Computed values

Task: estimate the DFT (r2SCAN) result for IrSn2 in Fm-3m.
Answer: formation energy -0.3 eV atom⁻¹

Task: estimate the DFT (r2SCAN) result for Cr2Al in I4/mmm.
Answer: atomic volume 13 Å3/atom

Task: estimate the DFT (PBE) result for tetragonal Cd2SrGe2 in I4/mmm, #139.
Answer: atomic volume 25 Å3/atom
In experiments on it, the volume is 24.18 Å³/atom (diffraction).

Task: estimate the DFT (r2SCAN) result for tetragonal Pd2YGe2 in I4/mmm, #139.
Answer: K0 124 GPa

Q: What does DFT (r2SCAN) give for rhombohedral ZrGeF6 in R3, #146?
A: The net spin moment is 0.0 μB/atom.

Q: What does r2SCANh give for monoclinic BiLaO2Cl2 in P21/m, #11?
A: The atomic volume is 19 Å3/atom.

Task: estimate the r2SCAN linear response, Monte Carlo result for tetragonal PdNiK2F6 in P4/mmm, #123.
Answer: Néel temperature from linear-response theory 539 K

Q: What does DFT (PBE) give for Cd5I8Br2 in C2?
A: The formation energy is -0.7 eV atom⁻¹.

Q: What does DFT (r2SCAN) give for GdSn2 in Cmcm?
A: The atomic volume is 27 Å3/atom.

Q: What does r2SCAN+rVV10 give for KNa2In2Bi3 in Cmcm?
A: The mass density is 6.04 g/cc, the energy relative to competing phases is 47 meV atom⁻¹, the cohesive energy per atom is 2.34 eV atom⁻¹ and the total density of states (TDOS) at EF is 0.09 per eV per atom.

Task: estimate the r2SCAN+D4 result for triclinic Ge4H9Br7 in P1, #1.
Answer: mass density 3.11 g/cc

Q: What does DFT (r2SCAN) give for cubic TcTi3 in Fm-3m, #225?
A: The maximum local magnetic moment is 1.16 Bohr magnetons, the net magnetization is 0.52 T and the modulus of the electron spin polarization P(EF) is 14 %.

Q: What does DFT (r2SCAN) give for hexagonal SnZnNi6 in P-6m2, #187?
A: The G-modulus is 69.8 GPa and the Young's modulus of elasticity is 186 GPa.

Task: estimate the DFT (r2SCAN) result for tetragonal Co4Mn2WSi in P4/mmm, #123.
Answer: maximum local magnetic moment 3.36 Bohr magnetons, net magnetization 1.45 T, modulus of the electron spin polarization P(EF) 88 % and lowest energy among non-FM spin configurations, referenced to FM 129 meV per magnetic atom

Q: What does DFT (PBEsol) give for beta-MgPd3 in Pm-3m (compare: elements)?
A: The Eg (PBEsol) is 0.00 eV.

Task: estimate the DFT (r2SCAN) result for trigonal Cr2Al2S5 in P-3m1, #164.
Answer: mass density 3.01 g/cc, energy relative to competing phases 30 meV atom⁻¹, cohesive energy per atom 4.29 eV atom⁻¹ and total density of states (TDOS) at EF 0.17 per eV per atom

Q: What does DFT (PBE) give for monoclinic Cu2Rb6F9 in Cm, #8?
A: The formation energy is -2.3 eV atom⁻¹.

Q: What does DFT (r2SCAN) give for NbNi2Be3 in P6/mmm?
A: The net spin moment is 0.0 μB/atom.

Q: What does DFT (r2SCAN) give for hexagonal PtHfSi in P-62m, #189?
A: The mass density is 13.82 g/cc, the energy relative to competing phases is 59 meV atom⁻¹, the cohesive energy per atom is 6.67 eV atom⁻¹ and the total density of states (TDOS) at EF is 0.32 per eV per atom.

Q: What does a Pourbaix diagram (r2SCAN, with tabulated energies of ions and oxides) give for A-site-ordered perovskite Mn4Cu3CaO12 (pH: 14, window: potential)?
A: The max. ΔG_pbx (pH 14, 0.8 to 1.4 V) is 0.06 eV atom⁻¹, the maximum fraction of atoms other than O and H dissolved or released as gas at pH 14 between 0.8 and 1.4 V is 100 % and the volume of O-bearing solid corrosion products normalised to the parent volume where the parent is least stable in the 0.8 to 1.4 V window at pH 14 is 0.0.

Q: What does DFT (PBE) give for TaNiB2 in Pnma?
A: The formation energy is -0.6 eV atom⁻¹.

Q: What does DFT (r2SCAN) give for monoclinic K2S2O5 in P21/m, #11?
A: The formation energy is -1.7 eV atom⁻¹.
Experiment gives it a formation enthalpy of -370.2 kcal/mol.

Q: What does r2SCAN linear response, Monte Carlo give for orthorhombic Mn4RbAsSe3 in Amm2, #38 (transition: Néel)?
A: The Néel temperature from linear-response theory is 459 K.

Q: What does r2SCAN+U give for trigonal MnCoNiF6 in P-31c, #163?
A: The calculated VBM–CBM gap is 3.6 eV.

Task: estimate the r2SCAN+U result for triclinic Fe3Li4F12 in P1, #1.
Answer: formation energy -2.8 eV atom⁻¹

Task: estimate the DFT (PBE) result for trigonal MgLi6Si2 in P3m1, #156.
Answer: net spin moment 0.0 μB/atom

Task: estimate the hybrid DFT (HSE06) result for trigonal TiFe2O6 in P312, #149.
Answer: Eg^HSE06 2.10 eV

Q: What does DFT (r2SCAN) give for tetragonal MnCeGe in P4/nmm, #129?
A: The formation energy is -0.6 eV atom⁻¹.

Task: estimate the r2SCAN+U result for monoclinic FeNiNa2O4 in Pc, #7.
Answer: energy relative to competing phases 16 meV atom⁻¹

Task: estimate the DFT (r2SCAN) result for Eu2HfO5 in Cc.
Answer: formation energy -3.4 eV atom⁻¹

Task: estimate the PBEsol+U+V (U and V by linear response) result for triclinic V4LiO5 in P-1, #2 (element: V).
Answer: maximum local magnetic moment (PBEsol+U+V) 2.20 Bohr magnetons

Task: estimate the r2SCAN+U+rVV10 result for monoclinic VCrF5 in C2/c, #15.
Answer: calculated VBM–CBM gap 1.1 eV